Calculated properties

Formula & Symmetry & Case & Method & Result & lab value \\
\hline
trigonal ZnHgCdSe₃ & P3m1 & - & DFT (PBEsol) & E_f -0.45 eV per atom & - \\
wurtzite-stannite Cu2HgGeS4 & Pmn21 & at 12 GPa & DFT (PBEsol) & volume 17.4 Å^3/atom & Cu2HgGeS4 (I-42m) at ambient pressure: volume = 19.84 Å³/atom (diffraction) \\